## Li2Hg2S3 (space group I-4m2, no. 119)
HSE results
net magnetization: 0.00 μB per atom

## Ra2BaF6 (space group P-3m1)
r²SCAN results
ε∞: 2.29
minimum optical vibrational frequency: 44 1/cm
maximum phonon frequency ω_max: 325 1/cm

## BaSmCuAs2 (space group P63mc, no. 186), temperature: 300
Boltzmann equation in PET-OMat, on a structure that the potential relaxed and DFT didn't results
isotropic average of the lattice thermal conductivity κl at 300 K from MLP-based BTE calculations: 1.59 W/(m·K)
largest principal value of the lattice thermal conductivity tensor at 300 K (machine learning interatomic potential, phonon BTE): 1.77 W/(m·K)
smallest principal value of the MLIP-based BTE lattice thermal conductivity tensor at 300 K: 1.21 W/(m·K)
κL anisotropy (max/min) at 300 K from the phonon BTE with an ML potential: 1.46
Tr(κL)/3 of the isotope-pure crystal at 300 K from the phonon Boltzmann equation with an ML interatomic potential: 1.60 W/(m·K)
mean frequency-normalised phonon linewidth at 300 K from MLIP-based Boltzmann transport: 3.0 %

## LuRhH6 (space group F-43m)
r²SCAN results
formation energy from the elements: -0.47 eV per atom

## Rb2ZrPdAs2 (space group P42/nmc, no. 137)
PBEsol, harmonic results
softest optical mode frequency at q = 0 in GGA-PBEsol (negative if unstable): 20 1/cm
PBEsol maximum zone-center phonon frequency without the nonanalytic term: 237 1/cm
min ωph(q) over cell-doubling q (PBEsol, < 0 if imaginary): 13 1/cm
PBEsol minimum phonon frequency ω_min (negative if imaginary, otherwise set to 0): 0 1/cm
upper edge of the PBEsol phonon spectrum: 241 1/cm
average phonon frequency (PBEsol): 122 1/cm

## LuGe3 (space group Cmcm, no. 63)
r2SCAN+rVV10 results
width of the spectral range with hyperbolic behavior: 0.00 eV
metric chroma (C*): 5
L* value: 85
a* (redness/greenness): -1
CIE b*: 5
minimum ħω_p over polarizations: 3.29 eV

## cubic LiZnSb
HSE results
computed direct band gap: 1.52 eV
crystallographic density Dx: 5.22 g cm⁻³
expt.: LiZnSb (GaGeLi type, P63mc): density 5.222 g/cm³

## NiPo2 (space group P-3m1)
r²SCAN results
net magnetization: 0.00 μB per atom

## Rb2SnO3 (space group Cmcm, no. 63)
r2SCAN+rVV10 results
net magnetization: 0.00 μB per atom

## SrSnBi2 (space group P4/mmm)
r2SCAN, for the best-conducting or the mean polarisation results
first plasmon energy Ep (best-conducting or mean polarisation): 12.44 eV

## NaCaSbTe3 (space group P3m1)
r²SCAN results
volume: 32.5 A^3/atom

## YRu2Si2 (space group I4/mmm, no. 139)
r2SCAN+rVV10 results
volume: 16.4 A^3/atom

## Na2ZnGeO4 (space group Pc, no. 7)
r²SCAN results
volume: 13.2 A^3/atom
expt.: volume 13.26 Å³/atom (diffraction)

## AgAuCl4 (space group C2/c, no. 15)
optB86b-vdW results
volume: 24.9 A^3/atom
expt.: volume 24.88 Å³/atom (diffraction)

## MgPt2Al2 (space group P-3m1, no. 164)
GGA-PBEsol results
bulk resistivity at room temperature: 8.6 micro-ohm cm

## β-ZrI2
r2SCAN+rVV10 results
crystallographic density Dx: 5.94 g cm⁻³
cohesive energy of the solid: 4.01 eV per atom

## Li2PdO3 (space group C2/m, no. 12)
r²SCAN results
net magnetization: 0.00 μB per atom

## LiOH (space group I41/acd)
r²SCAN results
crystallographic density Dx: 1.74 g cm⁻³
energy above the lowest-energy combination of other phases: -76 meV atom⁻¹
cohesive energy of the solid: 3.90 eV per atom
expt.: LiOH (P4/nmm): density 1.46 g/cm³ (293 K), cohesive energy 1111.1 kJ/mol (298.15 K, atomisation enthalpy at 298 K)

## ScHfP2 (space group R-3m)
r²SCAN results
formation energy from the elements: -1.58 eV per atom

## TlMgCl3 (space group Pm-3m, no. 221)
a fit to the RPA's screening (on r2SCAN's bands) results
screening wave vector: 1.27 Å⁻¹

## Cs2Rh2Cd4Br (space group P4/mmm, no. 123)
r²SCAN results
crystallographic density Dx: 6.09 g cm⁻³
energy above the lowest-energy combination of other phases: 87 meV atom⁻¹
cohesive energy of the solid: 2.48 eV per atom
density of states at the Fermi energy: 0.40 per eV per atom

## SrAlSiH (space group P-3m1, no. 164)
HSE results
computed E_gap: 0.72 eV
expt.: SrAlSiH (P3m1): band gap 0.63 eV (powder, optical absorption)

## ThMg2 (space group P63/mmc, no. 194)
GGA-PBEsol results
Allen–Dynes logarithmic average frequency: 6.4 meV
clean-limit London penetration depth: 86 nm
ξ_clean: 72 nm
spread of SC gap Δ(k) over the FS: 33 %
λ⟨ω²⟩: 85 meV²

## InGaS3 (space group R3m, no. 160)
G0W0@r2SCAN (with r2SCAN's spin-orbit coupling added) results
computed G0W0+SOC direct band gap: 2.28 eV
computed offset of the smallest direct gap above the band gap in G0W0 with SOC: 0.02 eV